First-principles data

[LDA] BaSrTi2O6 (BST 50/50) (space group Amm2): calculated smallest direct gap = 2.393 eV [experiment: BaSrTi2O6 (alloy, Pm-3m): smallest direct gap 3.96 eV (film, optical transmittance)]
[revPBE] SnS2 (space group I-42d), +1.2% shear strain between [001] and [110]: calculated smallest direct gap = 1.833 eV [experiment: unstrained SnS2 (CdI2 type, P-3m1): smallest direct gap 2.88 eV (single crystal, forbidden direct transitions, optical absorption)]
[HSE06@PBE] ZrHf2S3Se3, two-dimensional structure, uniaxially strained by +1% along a shortest lattice vector: calculated smallest direct gap = 1.795 eV
[r²SCAN] ordered InP0.25As0.75 (space group R3m), uniaxial [11-20] strain of +2.4%, laterally clamped (remark: doubtful: the gap is so narrow that the bands may be crossed or inverted): calculated smallest direct gap = 0.105 eV
[r²SCAN] ordered Ge0.2Si0.8C (space group I-4m2): calculated smallest direct gap = 1.943 eV
[r²SCAN] TlLuO2 (space group R-3m): calculated smallest direct gap = 1.675 eV
[LDA] BeSnAs2 (space group R3m) (remark: doubtful: the gap is so narrow that the bands may be crossed or inverted): calculated smallest direct gap = 0.121 eV
[rVV10] ordered W0.25Mo0.75O3 (space group Pm): calculated smallest direct gap = 2.328 eV
[PBE+D3(BJ)] SiCO4 (space group Cmmm), under 4 GPa pressure: calculated smallest direct gap = 2.230 eV
[GGA-PBE] AlInSc2O6 (space group R3), same cell size and shape as Sc2GaAlO6: calculated smallest direct gap = 4.555 eV
[GFN1-xTB (tight binding)] ordered Si0.25Ge0.75C (space group P-43m), -1% uniaxial strain parallel to [001]: calculated smallest direct gap = 2.894 eV
[r²SCAN] Na5LiS6 (space group Amm2), -0.75% biaxial strain in the (001) plane: calculated smallest direct gap = 2.020 eV